[DFT (r2SCAN)] rhombohedral WTa2Si2C5 (#160): formation energy = 0.07 eV per atom
[HSE06+D3] triclinic C10H16N2S2 (#2), P = 1 GPa: calculated band gap = 3.46 eV
[DFT (LDA)] orthorhombic YInS3 (#36): volume = 24.4 Å³ per atom
[HISS] triclinic C8H9NS (#2): calculated band gap = 3.64 eV
[PET-OMat-S+D3(BJ) (machine-learned potential)] trigonal Ga5Al3Se5S3 (#156), P = 3 GPa: volume = 21.6 Å³ per atom
[DFT (r2SCAN)] monoclinic TaWCo2 (#11): mean distance from the W site to its 7 nearest neighbours = 2.544 Å
[DFT (r2SCAN)] tetragonal RuCu3Ga5 (#119), with the lattice vectors of RuCu3Al5: mean distance to the nearest neighbour = 2.414 Å, mean distance from the Ga site to its first shell of neighbours = 2.681 Å
[rVV10] C12H11Cl3CoN6 (P-1), at 1 GPa: volume = 11.0 Å³ per atom; vs lab value: C12H11Cl3CoN6 (P-1) at ambient pressure: volume 11.87 Å³/atom (100 K, diffraction)
[DFT-PBEsol] monoclinic HfZrTi2Si8 (#6), under biaxial strain of +1.6% in the (100) plane: volume = 15.4 Å³ per atom
[hybrid DFT (HSE06)] 3R-ScCuO2, (11-20)-plane biaxial strain: +4.5%, cell clamped out of plane: calculated smallest direct gap = 3.787 eV, energy relative to the unstrained cell = 56.03 meV/atom, mean in-plane stress, positive in tension = 14.39 GPa; vs lab value: unstrained ScCuO2 (3-layer polytype, R-3m): optical gap 3.88 eV (powder, UV-vis absorption spectra)
[r2SCAN+rVV10] monoclinic MnGeSe4 (#12), with the lattice vectors of MnGeS4: bulk modulus = 80 GPa
[vdW-DF2] tetragonal Mn2Co5Pt (#99): density of states within about 0.2 eV of the Fermi level = 1.141 states/eV per atom, spin polarisation near the Fermi level = -53.95 %, largest spin moment on one atom = 3.433 μB
[DFT (r2SCAN)] orthorhombic Pt2Al (#51), under biaxial strain of -1% in the (100) plane: calculated band gap = 0.00 eV
[Stillinger-Weber (force field)] monoclinic Cd4ZnSTe4 (#8): bulk modulus = 48 GPa
[SOGGA] hcp Ar (P63/mmc) (remark: doubtful): hole mass (harmonic mean over directions) = 3.754 m_e
[PET-MAD-S 1.6 (machine-learned potential)] tetragonal Hg2Cd2S2TeSe (#123): elastic constant C44 = 23.26 GPa, Poisson's ratio (Hill average) = 0.327, longitudinal speed of sound in a polycrystal = 3.450 km/s, transverse speed of sound in a polycrystal = 1.749 km/s, elastic Debye temperature = 203.8 K
[DFT (r2SCAN)] cubic NiMg3 (#221): formation energy = 0.04 eV per atom
[DFT-PBEsol] RhFeP2 (P21/m): mean distance from the Rh site to its 12 nearest neighbours = 2.677 Å
[MACE-MPA-0 (machine-learned potential)] monoclinic FePtNi4 (#12): formation energy = -0.11 eV per atom
[LAK] Ir7Al (Fm-3m): density of states within about 0.2 eV of the Fermi level = 0.676 states/eV per atom
[BEEF-vdW] monoclinic TaMnAu6 (#12): formation energy = 0.01 eV per atom
[MACE-MPA-0 (machine-learned potential)] YbSrTi2O6 (I-42m), at 4 GPa: volume = 11.4 Å³ per atom
[DD-r2SCANH] tetragonal Na2UF8 (#139), under biaxial strain of +1.2% in the (001) plane: calculated band gap = 8.32 eV
[rVV10] triclinic C10H2F4O2Se (#2): electron effective mass = 1.07 electron masses